Compound & Space group & System & Method & Cell volume per atom [Å³/atom] & experiment \\
\hline
W2S3Se & P3m1 & +1% biaxial strain in the (0001) plane & PBE+D3(BJ) & 18.3 & - \\
rh-indium(III) oxide & - & ε_biax = +2.4% in the (0001) plane & GGA-PBE & 13.6 & unstrained In2O3 (R-3c): volume 12.61 Å³/atom (diffraction) \\
ordered Ga1.5Al0.5O3 & Cm & -3.6% uniaxial strain parallel to [010] & PET-OMAD-S (machine-learned potential) & 10.2 & - \\
FeSi-type osmium monosilicide & - & - & LDA & 13.1 & volume 13.22 Å³/atom (diffraction) \\
Si7C & Amm2 & ε_biax = -1.2% in the (001) plane & Tersoff (force field) & 16.7 & - \\
barium orthoplumbate & Pbam & - & r²SCAN & 17.9 & Ba2PbO4 (I4/mmm): volume 17.53 Å³/atom (diffraction) \\
CuBiSeCl2 & Cmcm & - & rev-vdW-DF2 & 23.1 & - \\
cubic strontium hafnate & Pm-3m & - & GGA-PBEsol & 13.8 & - \\